DFT results

1. cubic TiC: PBEsol volume per atom 9.9 Å³/atom [measured: volume 10.13 Å³/atom (diffraction)]